Computed values

Calculations on BaAg2SiS4 (I222) with HSE06 yield a theoretical minimum vertical gap between the valence and conduction bands of 2.24 eV and a theoretical Eg (with SOC) of 1.96 eV. Experiment gives BaAg2SiS4 (tetragonal, I-42m) a band gap of 2.2 eV. Experiment gives BaAg2SiS4 (I-42m) a smallest direct gap of 2.7 eV (powder, diffuse reflectance). Calculations on Zn4TeSe3 (I-42m) with r2SCAN+rVV10 yield a theoretical minimum vertical gap between the valence and conduction bands of 1.72 eV. Calculations on Ag2HgSiSe3S (P1) with HSE06 yield a theoretical minimum vertical gap between the valence and conduction bands of 1.83 eV. Calculations on Sc3SbO6 (R-3) with HSE06 yield a theoretical minimum vertical gap between the valence and conduction bands of 2.93 eV and a theoretical Eg (with SOC) of 2.83 eV. Calculations on Ag2SnTe2S (Cmc21) with HSE06 yield a theoretical minimum vertical gap between the valence and conduction bands of 0.64 eV. Calculations on Zr2ON2 (C2/m) with HSE06 yield a theoretical minimum vertical gap between the valence and conduction bands of 3.16 eV and a theoretical Eg (with SOC) of 2.89 eV. With HSE06, we obtain for CuAu-type CuInTe2 a theoretical minimum vertical gap between the valence and conduction bands of 0.85 eV, a theoretical Eg (with SOC) of 0.61 eV, a crystallographic density Dx of 5.89 g/cm3 and an E_compound − E_competing phases of -63 meV atom⁻¹. Experiment gives CuInTe2 (I-42d) a band gap of 0.95 eV. Experiment gives CuInTe2 (chalcopyrite, I-42d) a density of 6.1 g/cm³. Experiment gives CuInTe2 (I-42d) a band gap of 1.06 eV. Calculations on NaScSnO4 (Pmc21) with HSE06 yield a theoretical minimum vertical gap between the valence and conduction bands of 4.67 eV. With HSE06, we obtain for LaIn3S6 (P21/m) a theoretical minimum vertical gap between the valence and conduction bands of 1.96 eV and a theoretical Eg (with SOC) of 1.91 eV. Calculations on MgHgTeSe (R3m) with HSE06 yield a theoretical minimum vertical gap between the valence and conduction bands of 1.04 eV and a theoretical Eg (with SOC) of 0.74 eV. With HSE06, we obtain for BiCu3Te3 (R-3) a theoretical minimum vertical gap between the valence and conduction bands of 1.26 eV. Calculations on Ba5Ga4Se10 (C2) with HSE06 yield a theoretical minimum vertical gap between the valence and conduction bands of 2.81 eV and a theoretical Eg (with SOC) of 2.71 eV.